Calculated properties

HSE06 gives La2SeS2 [P-3m1] a largest eigenvalue of the HSE06 κ<sub>l</sub> tensor at 300 K of 2.71 W m⁻¹ K⁻¹. When CuMnVO4 (Cmcm) is measured, the volume is 11.67 Å³/atom (293 K, diffraction). r2SCAN+U+rVV10 predicts that CuMnVO4 [Cmcm] has a V/N of 11.5 Å^3/atom. r²SCAN gives orthorhombic Lu<sub>3</sub>TaO<sub>7</sub> [C222<sub>1</sub>] a mass density of 9.68 g cm⁻³, an E<sub>hull</sub> (compound itself excluded from the hull) of 14 meV/atom and a cohesive energy of the solid of 7.37 eV/atom. r²SCAN predicts that Ag2ZnSiO4 [Pc] has an optical dielectric constant calculated with r2SCAN of 4.02.